Computed values

1. MgZnO2 [Cm], Cm order with 54% unlike pairs: DFT-PBE D_calc 4.116 g/cc, average nearest-neighbour interatomic distance 1.990 angstrom, unit cell dimension a 10.46 angstrom, b-axis lattice constant 6.584 angstrom, unit cell dimension c 7.731 angstrom, β (conventional cell) 132.5 deg
2. NbWO5 [I4mm]: DFT-r2SCAN D_calc 4.604 g/cc, average nearest-neighbour interatomic distance 1.874 angstrom, unit cell dimension a 5.251 angstrom, unit cell dimension c 9.331 angstrom, avg. NN distance at the Nb site (5 neighbors) 1.934 angstrom
3. CoPtCu2 [P4mm]: DFT-PBEsol D_calc 13.01 g/cc, average nearest-neighbour interatomic distance 2.507 angstrom, unit cell dimension a 2.662 angstrom, unit cell dimension c 6.865 angstrom, avg. NN distance at the Pt site (12 neighbors) 2.626 angstrom
4. wurtzite CdTe [P63mc]: DFT-PBEsol D_calc 5.797 g/cc, average nearest-neighbour interatomic distance 2.815 angstrom, unit cell dimension a 4.592 angstrom, unit cell dimension c 7.531 angstrom, avg. NN distance at the Cd site (4 neighbors) 2.816 angstrom; vs lab value: density 5.9 g/cm³ (wurtzite, 300 K), a = 4.57, c = 7.47 Å (wurtzite, 298 K)
5. CdSb4 [P21/c]: DFT-PBEsol D_calc 6.325 g/cc, average nearest-neighbour interatomic distance 2.846 angstrom, unit cell dimension a 6.054 angstrom, b-axis lattice constant 5.940 angstrom, unit cell dimension c 8.769 angstrom, β (conventional cell) 93.40 deg
6. Sr2ZrOsO6 [P4/mmm]: DFT-PBEsol D_calc 7.065 g/cc, average nearest-neighbour interatomic distance 2.160 angstrom, unit cell dimension a 4.004 angstrom, unit cell dimension c 8.102 angstrom, avg. NN distance at the Os site (6 neighbors) 1.997 angstrom
7. Li3NO4 [Pnma]: DFT-PBE D_calc 2.256 g/cc, average nearest-neighbour interatomic distance 1.581 angstrom, unit cell dimension a 10.19 angstrom, b-axis lattice constant 6.033 angstrom, unit cell dimension c 4.734 angstrom, avg. NN distance at the N site (4 neighbors) 1.392 angstrom
8. InAlPSb [P3m1]: DFT-PBE D_calc 4.364 g/cc, average nearest-neighbour interatomic distance 2.548 angstrom, unit cell dimension a 4.283 angstrom, unit cell dimension c 21.16 angstrom, avg. NN distance at the Al site (4 neighbors) 2.537 angstrom
9. AuScSSe [Pmm2]: PBE+D3(BJ) D_calc 7.388 g/cc, average nearest-neighbour interatomic distance 2.526 angstrom, unit cell dimension a 4.103 angstrom, b-axis lattice constant 4.638 angstrom, unit cell dimension c 4.169 angstrom, avg. NN distance at the Sc site (8 neighbors) 2.866 angstrom
10. α-GaPO4 [P3121]: DFT-PBE D_calc 3.370 g/cc, average nearest-neighbour interatomic distance 1.599 angstrom, unit cell dimension a 4.999 angstrom, unit cell dimension c 11.25 angstrom, shortest distance between gallium and a neighbouring atom 1.842 angstrom; vs lab value: density 3.57 g/cm³ (α-quartz homeotype, single crystal, 298 K), a = 4.9, c = 11.05 Å (single crystal)
11. TiMoCu [F-43m]: DFT-r2SCAN D_calc 6.397 g/cc, average nearest-neighbour interatomic distance 2.595 angstrom, unit cell dimension a 5.994 angstrom, avg. NN distance at the Cu site (4 neighbors) 2.595 angstrom
12. Fe2Co7Mn [P3m1]: DFT-PBE (remark: doubtful) D_calc 8.794 g/cc, average nearest-neighbour interatomic distance 2.459 angstrom, unit cell dimension a 2.489 angstrom, unit cell dimension c 20.38 angstrom, avg. NN distance at the Mn site (12 neighbors) 2.462 angstrom